Simulation summary

With PET-OMat-S (machine-learned potential), we obtain for Zn₃Cd₃S₅Se [P3m1, no. 156] a shear modulus (VRH average) of 22.61 GPa, an isotropic Young's modulus in the Voigt–Reuss–Hill (VRH) scheme of 59.91 GPa, a stiffness matrix element C11 of 85.99 GPa, a stiffness matrix element C12 of 43.03 GPa, a stiffness matrix element C13 of 37.26 GPa and a stiffness matrix element C33 of 106.9 GPa.

With MACE-MPA-0 (machine-learned potential), we obtain for Ni₂RhFe [P3m1, no. 156] a shear modulus (VRH average) of 74.45 GPa, an isotropic Young's modulus in the Voigt–Reuss–Hill (VRH) scheme of 196.7 GPa, a stiffness matrix element C11 of 298.9 GPa, a stiffness matrix element C12 of 150.1 GPa, a stiffness matrix element C13 of 109.8 GPa and a stiffness matrix element C33 of 310.5 GPa.

Calculations on ZrPCl [P3m1, no. 156] with PBE+D3(BJ) yield a shear modulus (VRH average) of 21.51 GPa, an isotropic Young's modulus in the Voigt–Reuss–Hill (VRH) scheme of 52.83 GPa, a stiffness matrix element C11 of 105.4 GPa, a stiffness matrix element C12 of 22.19 GPa and a stiffness matrix element C13 of 8.53 GPa.

Calculations on Pb₂MnSr [P4/nmm, no. 129] with PET-OMat-S (machine-learned potential) yield a shear modulus (VRH average) of 14.29 GPa, an isotropic Young's modulus in the Voigt–Reuss–Hill (VRH) scheme of 36.77 GPa, a Poisson's ratio (Hill) of 0.286, a longitudinal wave velocity of the polycrystalline aggregate of 2.535 km s⁻¹, a S-wave velocity of the polycrystalline material of 1.387 km s⁻¹ and a Debye temperature from elastic wave velocities of 146.4 K.

With PET-OMat-S (machine-learned potential), we obtain for MoReO₆ [P2/m, no. 10] a shear modulus (VRH average) of 100.0 GPa, an isotropic Young's modulus in the Voigt–Reuss–Hill (VRH) scheme of 245.4 GPa and an energy per atom referenced to the Cmmm atomic arrangement of -3.171 meV per atom.

Calculations on indium nitride with GFN1-xTB (tight binding) yield a shear modulus (VRH average) of 28.58 GPa, an isotropic Young's modulus in the Voigt–Reuss–Hill (VRH) scheme of 76.28 GPa, a stiffness matrix element C11 of 118.8 GPa, a stiffness matrix element C12 of 56.97 GPa, a stiffness matrix element C13 of 52.33 GPa and a stiffness matrix element C33 of 130.9 GPa. Experiment gives InN (P63mc) a C12 of 104 GPa (wurtzite, 300 K). Experiment gives InN (P63mc) a C11 of 225 GPa (film, grazing-incidence inelastic x-ray scattering), a C13 of 108 GPa (film, grazing-incidence inelastic x-ray scattering) and a C33 of 265 GPa (film, grazing-incidence inelastic x-ray scattering).

Calculations on YSc6InN8 [Pmm2] with MACE-MPA-0 (machine-learned potential) yield a shear modulus (VRH average) of 136.8 GPa and an isotropic Young's modulus in the Voigt–Reuss–Hill (VRH) scheme of 326.9 GPa.

With MACE-MPA-0+D3(BJ) (machine-learned potential), we obtain for Zn₂Mg₅O₇ [C2/m, no. 12] a shear modulus (VRH average) of 104.1 GPa, an isotropic Young's modulus in the Voigt–Reuss–Hill (VRH) scheme of 257.9 GPa, a Poisson's ratio (Hill) of 0.239, a longitudinal wave velocity of the polycrystalline aggregate of 8.169 km s⁻¹, a S-wave velocity of the polycrystalline material of 4.787 km s⁻¹ and a Debye temperature from elastic wave velocities of 745.9 K.

Calculations on zirconium diselenide [P3̄m1, no. 164] with r2SCAN+rVV10 yield a shear modulus (VRH average) of 23.87 GPa, an isotropic Young's modulus in the Voigt–Reuss–Hill (VRH) scheme of 58.10 GPa, a stiffness matrix element C11 of 118.1 GPa, a stiffness matrix element C12 of 24.50 GPa and a stiffness matrix element C13 of 8.88 GPa.

With EAM (force field), we obtain for Pd₂CoFe [Pmmm, no. 47] a shear modulus (VRH average) of 59.02 GPa, an isotropic Young's modulus in the Voigt–Reuss–Hill (VRH) scheme of 160.1 GPa, a Poisson's ratio (Hill) of 0.356, a longitudinal wave velocity of the polycrystalline aggregate of 5.076 km s⁻¹, a S-wave velocity of the polycrystalline material of 2.397 km s⁻¹ and a Debye temperature from elastic wave velocities of 339.5 K.

With PBE, we obtain for In₂NP [P3m1, no. 156] a shear modulus (VRH average) of 30.32 GPa, an isotropic Young's modulus in the Voigt–Reuss–Hill (VRH) scheme of 80.33 GPa, a stiffness matrix element C11 of 112.9 GPa, a stiffness matrix element C12 of 58.95 GPa, a stiffness matrix element C13 of 48.40 GPa and a stiffness matrix element C33 of 153.9 GPa.

With SevenNet-l3i5 (machine-learned potential), we obtain for ordered Sr₀.₅Ca₀.₅ZrO₃ [Pmm2, no. 25] a shear modulus (VRH average) of 47.36 GPa, an isotropic Young's modulus in the Voigt–Reuss–Hill (VRH) scheme of 125.2 GPa, a Poisson's ratio (Hill) of 0.322, a longitudinal wave velocity of the polycrystalline aggregate of 6.299 km s⁻¹, a S-wave velocity of the polycrystalline material of 3.231 km s⁻¹ and a Debye temperature from elastic wave velocities of 438.2 K.

With MACE-MPA-0 (machine-learned potential), we obtain for NiCoRu₂ [R3̄m, no. 166] a shear modulus (VRH average) of 128.3 GPa, an isotropic Young's modulus in the Voigt–Reuss–Hill (VRH) scheme of 327.5 GPa, a stiffness matrix element C11 of 454.8 GPa, a stiffness matrix element C12 of 185.5 GPa, a stiffness matrix element C13 of 128.3 GPa and a stiffness matrix element C33 of 408.5 GPa.

With PET-OMat-S (machine-learned potential), we obtain for NbZrSi₄ [F222, no. 22] a shear modulus (VRH average) of 110.6 GPa and an isotropic Young's modulus in the Voigt–Reuss–Hill (VRH) scheme of 263.7 GPa.

Calculations on B₃AlP₄ [P4̄m2, no. 115] with PBEsol yield a shear modulus (VRH average) of 105.1 GPa, an isotropic Young's modulus in the Voigt–Reuss–Hill (VRH) scheme of 252.2 GPa, a stiffness matrix element C11 of 298.0 GPa, a stiffness matrix element C12 of 32.13 GPa and a stiffness matrix element C13 of 78.05 GPa.

Calculations on B₂NP [P3m1, no. 156] with PET-OMat-S (machine-learned potential) yield a shear modulus (VRH average) of 179.3 GPa, an isotropic Young's modulus in the Voigt–Reuss–Hill (VRH) scheme of 418.4 GPa, a stiffness matrix element C11 of 424.3 GPa, a stiffness matrix element C12 of 75.96 GPa, a stiffness matrix element C13 of 75.18 GPa and a stiffness matrix element C33 of 602.9 GPa.

Calculations on Ni₃O₄ [Fd3̄m, no. 227] with PBEsol yield a shear modulus (VRH average) of 59.34 GPa, an isotropic Young's modulus in the Voigt–Reuss–Hill (VRH) scheme of 163.7 GPa, a stiffness matrix element C11 of 292.1 GPa, a stiffness matrix element C12 of 193.2 GPa and a stiffness matrix element C44 of 67.05 GPa.

Calculations on Sn₄Ni₄Co₃ [P3m1, no. 156] with MACE-MPA-0 (machine-learned potential) yield a shear modulus (VRH average) of 35.37 GPa, an isotropic Young's modulus in the Voigt–Reuss–Hill (VRH) scheme of 98.06 GPa, a stiffness matrix element C11 of 217.2 GPa, a stiffness matrix element C12 of 127.6 GPa, a stiffness matrix element C13 of 91.40 GPa and a stiffness matrix element C33 of 237.9 GPa.

With PET-OMAD-S (machine-learned potential), we obtain for ordered TiSi₀.₈₇₅Ge₀.₁₂₅ [P2/m, no. 10] (remark: doubtful) a shear modulus (VRH average) of 50.69 GPa, an isotropic Young's modulus in the Voigt–Reuss–Hill (VRH) scheme of 134.7 GPa, a Poisson's ratio (Hill) of 0.329, a longitudinal wave velocity of the polycrystalline aggregate of 6.479 km s⁻¹, a S-wave velocity of the polycrystalline material of 3.270 km s⁻¹ and a Debye temperature from elastic wave velocities of 449.9 K.

Calculations on SnPbAg₂S₄ [C2/m, no. 12] with PET-OMat-S (machine-learned potential) yield a shear modulus (VRH average) of 17.11 GPa, an isotropic Young's modulus in the Voigt–Reuss–Hill (VRH) scheme of 46.83 GPa, a Poisson's ratio (Hill) of 0.368, a longitudinal wave velocity of the polycrystalline aggregate of 3.564 km s⁻¹, a S-wave velocity of the polycrystalline material of 1.627 km s⁻¹ and a Debye temperature from elastic wave velocities of 196.3 K.

With rev-vdW-DF2, we obtain for WMoS4 [P-6m2] a shear modulus (VRH average) of 41.91 GPa, an isotropic Young's modulus in the Voigt–Reuss–Hill (VRH) scheme of 101.6 GPa, a stiffness matrix element C11 of 233.6 GPa, a stiffness matrix element C12 of 54.81 GPa and a stiffness matrix element C13 of 10.96 GPa.

With PBE, we obtain for WSnLi₆S₈ [P4̄2m, no. 111] (keeping the Li₆GeWS₈ lattice) a shear modulus (VRH average) of 4.33 GPa, an isotropic Young's modulus in the Voigt–Reuss–Hill (VRH) scheme of 11.37 GPa, a stiffness matrix element C11 of 27.38 GPa, a stiffness matrix element C12 of 2.91 GPa, a stiffness matrix element C13 of 1.94 GPa and a stiffness matrix element C33 of 22.75 GPa.

Calculations on TaC [Fm-3m] (on the lattice of VC) with MACE-MPA-0 (machine-learned potential) yield a shear modulus (VRH average) of 396.1 GPa, an isotropic Young's modulus in the Voigt–Reuss–Hill (VRH) scheme of 998.5 GPa, a stiffness matrix element C11 of 1528 GPa, a stiffness matrix element C12 of 278.2 GPa, a stiffness matrix element C44 of 289.4 GPa and a Poisson's ratio (Hill) of 0.261. Measurements on unstrained TaC (B1, Fm-3m) find a shear modulus of 220 GPa (300 K). Measurements on unstrained TaC (face centered cubic, Fm-3m) find a Poisson's ratio of 0.24. Measurements on unstrained TaC (face-centered cubic, Fm-3m) find a Young's modulus of 537 GPa.

With PET-OMat-S (machine-learned potential), we obtain for magnesium germanium nitride [P6̄m2, no. 187] a shear modulus (VRH average) of 65.36 GPa, an isotropic Young's modulus in the Voigt–Reuss–Hill (VRH) scheme of 169.5 GPa, a stiffness matrix element C11 of 184.7 GPa, a stiffness matrix element C12 of 137.1 GPa, a stiffness matrix element C13 of 74.41 GPa and a stiffness matrix element C33 of 315.9 GPa.